LiN3·H2O (P63/mcm): calculated and measured properties

### Volume
| source | value | notes |
|---|---|---|
| DFT-r2SCAN | 9.54 Å³/atom | calculated |
| measured | 9.86 Å³/atom | diffraction |